DFT results

Task: estimate the DFT-HSE06 result for AuCNS [Pnnm].
Answer: theoretical VBM–CBM gap 2.2 eV

Task: estimate the DFT-HSE06 result for α-AlAgO$_{2}$.
Answer: theoretical VBM–CBM gap 2.8 eV
In experiments on it, the band gap is 3.2 eV (3-layer polytype, powder, diffuse reflectance).

Q: What does DFT-HSE06 give for InTlCl$_{2}$F$_{4}$ [C2/m]?
A: The theoretical VBM–CBM gap is 2.5 eV.

Q: What does HISS give for CuNiRh [P4mm]?
A: The theoretical VBM–CBM gap is 0.0 eV.

Q: What does AM05 give for Cu$_{2}$BaGeS$_{4}$ [P3$_{1}$21]?
A: The theoretical VBM–CBM gap is 1.1 eV.
In experiments on it, the band gap is 2.47 eV (powder).

Q: What does HSE06+D3(BJ) give for Ga$_{2}$Cu$_{2}$S$_{3}$Te [P3m1]?
A: The theoretical VBM–CBM gap is 0.0 eV.

Task: estimate the TASK result for In$_{3}$Sc$_{2}$AlN$_{6}$ [P3m1].
Answer: theoretical VBM–CBM gap 2.6 eV

Q: What does HSE12 give for NbW3CN3 [P-6m2]?
A: The theoretical VBM–CBM gap is 0.0 eV.